DFT results

NaFeO2 (R-3m), (11-20) surface, 8.6 Å film by DFT-r2SCAN (remark: doubtful) → work function 3.3 eV
AlIn2Sc3N6 (C2/m, monoclinic), (1 0 0) facet, thickness t = 20.3 Å by DFT-PBE → electron affinity 2.4 eV
Al3InN4 (P3m1, trigonal), (11-20) facet, thickness t = 6.4 Å by HSE06@PBE → calculated band gap 2.6 eV
ZrHfY2O7 (Imma, orthorhombic) by SevenNet-l3i5 (machine-learned potential) → transverse speed of sound in a polycrystal 3.741 km/s, elastic Debye temperature 522.2 K
PbGe3STe3 (Pm, monoclinic) by DFT-PBE → hole mass (harmonic mean over directions) 0.762 m_e
Zn2SSe (P3m1, trigonal), (11-20) facet, thickness t = 7.8 Å by DFT-PBEsol → electron affinity 3.6 eV
β-Co by EAM (force field) → shear modulus (Hill average) 59.92 GPa, Young's modulus (Hill average) 161.4 GPa, elastic constant C11 213.5 GPa, elastic constant C12 157.4 GPa, elastic constant C44 99.08 GPa, Poisson's ratio (Hill average) 0.347 [expt.: Young's modulus = 199.7 GPa (β (fcc), 298 K), C11 = 225 GPa (298 K), C12 = 160 GPa (298 K), C44 = 92 GPa (298 K), Poisson's ratio = 0.337 (β (fcc), 298 K); Co (P63/mmc): shear modulus = 80 GPa (298 K)]
MnSb, slab cut parallel to the (11-20) plane, with a thickness of about 8 Å by DFT-PBEsol → lattice constant a 5.447 Å, lattice constant b 6.912 Å, mean distance to the nearest neighbour 2.651 Å, height between the outermost atoms 6.202 Å
NiPdSi2 (P21/m, monoclinic) by MACE-MPA-0 (machine-learned potential) (remark: without LO-TO splitting) → highest zone-center phonon 352 cm-1
HgCd4S5 (R3m, rhombohedral) by PET-OMat-S+D3(BJ) (machine-learned potential) → bulk modulus 58 GPa
LiAgBa2F6 (Fm-3m) by HSE06@PBE → calculated band gap 4.6 eV
Zn3MgO4 (Cm, monoclinic), (0 1 0) facet, thickness t = 4.9 Å by DFT-PBEsol → surface energy 1.2 J/m2
RuSc (R-3m, rhombohedral), neutral scandium-on-ruthenium antisite defect (Sc_Ru), Sc-rich chemical potentials, 32 atoms per supercell, biaxial ε∥ = +2% in (111) by DFT-PBEsol → formation energy -0.7 eV
Mn6YSi4Ge2 (P6/mmm, hexagonal) by DFT-r2SCAN → density of states within about 0.4 eV of the Fermi level 0.361 states/eV per atom, spin polarisation near the Fermi level -17.87 %, largest spin moment on one atom 2.347 μB
Sn2PbBaF8, isolated sheet by DFT-PBEsol → electron affinity 1.6 eV
2H-MoTe2 (P63/mmc, hexagonal) by LDA (VWN) (remark: doubtful) → hole mass (harmonic mean over directions) 1.510 m_e
Ca3SiGe5 (R3, rhombohedral) by PET-OMat-S (machine-learned potential) → transverse speed of sound in a polycrystal 2.889 km/s, elastic Debye temperature 333.7 K
HfSe2, sheet by DFT-PBE → electron affinity 4.9 eV
Hf2Ti2NbC5 (Imm2) by DFT-PBE → density of states within about 0.4 eV of the Fermi level 0.223 states/eV per atom
RuMo (P-6m2, hexagonal), (11-20) facet, thickness t = 9.6 Å by revPBE (remark: doubtful: it includes the strain energy of another functional's geometry) → surface energy 2.5 J/m2
GaAlP2 (P-4m2, tetragonal) by DFT-PBE → energy of mixing from GaP and AlP in the F-43m structure 3.263 meV/atom
α-As2Te3 (C2/m), (100) surface, 7.0 Å film by DFT-PBE → ionization potential 4.8 eV
MgSr2BaGe2O8 (P-3m1, trigonal), substitutional phosphorus impurity at the oxygen site (P_O) (2-fold site), 1-in-16 replacement by r²SCANh → calculated widest gap near the Fermi level 2.867 eV, calculated gap between filled and empty levels 0.000 eV, net spin moment of the cell 1 μB, largest spin moment on one atom 0.332 μB
CuNa2F4 (P21/c, monoclinic), (0 1 0) facet, thickness t = 4.6 Å by DFT-PBEsol → largest spin moment on one atom 0.674 μB
Cd2BeMg2Te5 (R3m, rhombohedral) by DFT-PBE → hole mass (harmonic mean over directions) 0.322 m_e, shear modulus (Hill average) 13.92 GPa, Young's modulus (Hill average) 37.12 GPa, elastic constant C11 55.37 GPa, elastic constant C12 26.59 GPa
KPb2 (Fd-3m) by PET-OMat-S (machine-learned potential) → shear modulus (Hill average) 0.75 GPa, Young's modulus (Hill average) 2.24 GPa, elastic constant C11 23.46 GPa, elastic constant C12 20.35 GPa, elastic constant C44 0.44 GPa, highest zone-centre vibration of the computed cell 91.65 cm⁻¹
Pd3Co4, slab cut parallel to the (100) plane, thickness ≈ 10 Å, indexed as {211} in the underlying cubic cell, Pt substituted for the outermost Pd by DFT (LDA) → work function 5.3 eV
NiCoLa2 (R3m, rhombohedral), (11-20) facet, thickness t = 6.0 Å by DFT-PBE (remark: doubtful: the cell's symmetry or starting geometry may have kept it from a lower structure) → mean distance to the nearest neighbour 2.430 Å, distance between the film's outermost nuclei 4.342 Å, shortest distance between two atoms 2.221 Å
NbCrO4 (I-4m2, tetragonal), (1 0 0) facet, thickness t = 3.9 Å by AM05 → electron affinity 4.6 eV
Zn2SeTe (R3m), Sb substituting for Se, 1 in 7 by revTPSS (remark: doubtful: the cell isn't fully relaxed) → net spin moment of the cell 0.777 μB, largest spin moment on one atom 0.109 μB
ZrBe5 (P6/mmm, hexagonal) by DFT-PBEsol → density of states within about 0.4 eV of the Fermi level 0.254 states/eV per atom
SiSn (F-43m, cubic), (1 1 0) facet, 4.3 Å layer with hydrogen surface passivation by DFT-PBEsol → electron affinity 3.1 eV